Within r2SCAN+D4, Ti4Sb7Se17 (P1) is found to have a volume of 27.5 Å³/atom. high-temperature tetragonal NbO(PO4) was studied in DFT-HSE06, where its volume equals 12.2 Å³/atom. Measurements on NbO(PO4) (P4/n) find a volume of 11.97 Å³/atom (diffraction). Within DFT-HSE06, Ca7La16BeSn8O48 (P1) is found to have a volume of 14.3 Å³/atom. InSnNb2S4 (Pmm2) was studied in r2SCAN+rVV10, where its volume equals 20.6 Å³/atom. Within DFT-r2SCAN, LiSr4Tl12 (Im-3m) is found to have a volume of 29.4 Å³/atom. Within r2SCAN+rVV10, Hf4Ge2Si4SbTe (Amm2) is found to have a volume of 18.4 Å³/atom. Within DFT-r2SCAN, Zr6Cu3P8 (Pm) is found to have a volume of 17.5 Å³/atom. Sc5Nb6N12 (R-3m) was studied in DFT-r2SCAN, where its volume equals 10.8 Å³/atom. Within r2SCAN+rVV10, Nb5SbSe3 (P21/c) (without spin polarization) is found to have a volume of 19.4 Å³/atom. Y3Ni2CuSi5Se (Pmmn) was studied in DFT-r2SCAN, where its volume equals 16.9 Å³/atom. Within r2SCAN+rVV10, HfTe (R-3m) is found to have a volume of 27.3 Å³/atom. Cs2(S7O22)(SO3) (P1) was studied in r2SCAN+rVV10, where its volume equals 15.5 Å³/atom.